HSE06 gives Sn_{In} (site 1 of 2) in In2Al4N3P3 (P1) (on 1 of 4 sublattice sites) an energy of substitution of 0.7 eV.

r2SCAN predicts that Sb_{Ge} (site 1 of 2) in ordered Y4Ge2.5Sn0.5 (I-4) (on 1 of 10 sublattice sites) has an electronic DOS in a window of about ±0.4 eV centered on the Fermi energy of 0.522 states/eV per atom.

HISS gives the (100) surface plane of La3Cu (Pnma) (slab thickness = 7.0 Å) (remark: doubtful: it includes the strain energy of another functional's geometry) a surface energy σ of 0.8 J/m2.

N12 gives Ba2Ag2CoO2Se2 (I4/mmm) an electronic DOS in a window of about ±0.2 eV centered on the Fermi energy of 0.486 states/eV per atom, a spin polarisation in the vicinity of the Fermi level of -72.84 % and a largest atomic spin magnetic moment of 1.879 μ_B. Experiment gives it an ordered moment of 3.97 μB (for Co, 5 K, powder neutron diffraction).

LDA predicts that a two-dimensional structure of MoTe2 has a CBM depth below vacuum of 4.2 eV.

MACE-MPA-0 (machine-learned potential) predicts that the (0001) surface plane of Mg2RuIn (P6_3/mmc) (slab thickness = 4.2 Å) has a surface energy σ of 1.0 J/m2.

HSE06 predicts that the (110) surface plane of Hf4MoPd (P4/mmm) (slab thickness = 9.4 Å) (remark: doubtful: it includes the strain energy of another functional's geometry) has a surface energy σ of 1.8 J/m2.

MS0 predicts that the (100) surface plane of Co2Cu5 (Immm) (slab thickness = 4.9 Å) has a magnetization M of 0.6 Bohr magnetons per atom.

PBEsol predicts that K_{i}^× in KAgRuF6 (P312) (27-atom cell, chemical potentials of the pure elements) has a formation energy of -2.7 eV.

LDA gives a thin film exposing the (001) face of Ti3In (~10 Å thick ({10-10} of the parent hexagonal lattice)) a workfunction of 4.2 eV.

LDA gives the (010) surface of Hf3Ti2C2N3 (Imm2) (4.5 Å film) (remark: doubtful: it includes the strain energy of another functional's geometry) a surface energy σ of 2.1 J/m2.

LAK gives a neutral Ge vacancy (site 3 of 3) in Sn3SiGe4 (Amm2) (32-atom cell, from the pure elements) (remark: doubtful: it includes the strain energy of another functional's geometry) a formation energy of 1.6 eV.

r2SCAN gives Cd_{Sc} (site 2 of 3) in ordered YSc1.5Al0.5N3 (C2) (on 1 of 9 sublattice sites) a theoretical largest gap near EF of 1.206 eV and a theoretical energy gap between occupied and unoccupied states of 0.000 eV.

OFR2 predicts that Ca_{Ir}^× in CaIr4Zn8 (I4/mmm) (26-atom cell, chemical potentials of the pure elements) (remark: doubtful: it includes the strain energy of another functional's geometry) has a formation energy of 1.7 eV.

PBEsol predicts that the (010) surface plane of Sr3Cd2P4 (C2/m) (slab thickness = 6.4 Å) (remark: doubtful: the cells may differ in a second way, such as a distortion that only some of them made, so their differences needn't come from the stated change) has a surface energy σ of 0.9 J/m2.

r2SCAN predicts that Ca6ZnAl (I4/mmm) has an a-axis lattice constant of 5.333 angstrom, a lattice constant c of 19.04 angstrom, a ρ_calc of 2.041 g/cm³, a mean NN distance of 3.351 angstrom and a min. internuclear distance of 3.211 angstrom.

PBEsol predicts that B_{N} (site 2 of 2) in γ-Nb4N3 (on 1 of 15 sublattice sites) has an electronic DOS in a window of about ±0.4 eV centered on the Fermi energy of 0.430 states/eV per atom.

HSE06 predicts that the (001) surface plane of ScFe4P2 (P4_2/mnm) (slab thickness = 7.0 Å) (remark: doubtful) has a workfunction of 4.2 eV.

HISS gives the (10-10) surface plane of HfAu2Al (P6_3/mmc) (slab thickness = 11.4 Å) a workfunction of 4.2 eV.

MACE-MPA-0+D3(BJ) (machine-learned potential) gives CuAsO4 (I41md) a formation energy of -1.0 eV atom⁻¹.

LDA predicts that WSiC2 (R3m) has an electronic DOS in a window of about ±0.4 eV centered on the Fermi energy of 0.420 states/eV per atom.

PET-MAD-S 1.6 (machine-learned potential) gives Ta12Sn3Au (Fm-3) a GH of 57.27 GPa, a VRH Young's modulus of 152.6 GPa, a highest Γ-point phonon frequency of the simulation cell of 196.3 cm-1, a mixing energy relative to Ta3Sn and Ta3Au in the Pm-3n structure of 18.81 meV atom⁻¹, a Poisson's ratio (Hill) of 0.332 and a polycrystalline longitudinal sound velocity of 3.825 km s⁻¹.

vdW-DF2 gives AgTl2CrCl6 (C2/m) a largest atomic spin magnetic moment of 2.815 μ_B.

PBEsol gives ordered InTe0.75S0.25 (Pm) a ρ_calc of 6.482 g/cm³, a mean NN distance of 2.762 angstrom, an a-axis lattice constant of 4.516 angstrom, a b of 4.278 angstrom, a lattice constant c of 11.59 angstrom and a β angle of the conventional unit cell of 91.04 degrees.

r2SCAN gives a thin film exposing the (110) face of Zr2Al3 (slab thickness ca. 9 Å, Miller indices {210} in the underlying cubic lattice, Ga substitution at the outermost Al positions) a workfunction of 3.7 eV.

MACE-MPA-0 (machine-learned potential) gives Cs2OsO2Cl4 (I4/mmm) a lowest zone-center optical phonon frequency (negative if imaginary) of -25.76 cm-1.

HISS+SOC gives a (11-20) film of MgCN2 (about 8 Å thick, with Cd for the outermost Mg) a theoretical band-gap energy of 4.2 eV.

r2SCAN predicts that ordered Co2AlSi0.5Ge1.5 (Cm) has a ρ_calc of 6.910 g/cm³, a mean NN distance of 2.338 angstrom, an a-axis lattice constant of 11.64 angstrom, a b of 3.978 angstrom, a lattice constant c of 6.899 angstrom and a β angle of the conventional unit cell of 126.3 degrees.

r2SCAN gives La2FeSnO6 (R-3) (remark: not the ground state) an electron band mass of 1.81 mₑ.

r2SCAN gives the (001) surface of UPO4Cl (Cmcm) (3.5 Å film) a theoretical band-gap energy of 1.0 eV.

PBEsol predicts that PtAuSn4 (P4/mmm) has an average volume per atom of 24 Å^3/atom.

PBEsol gives ordered Pb2CdTe0.5Se2.5 (C2) a formation energy of -0.5 eV atom⁻¹.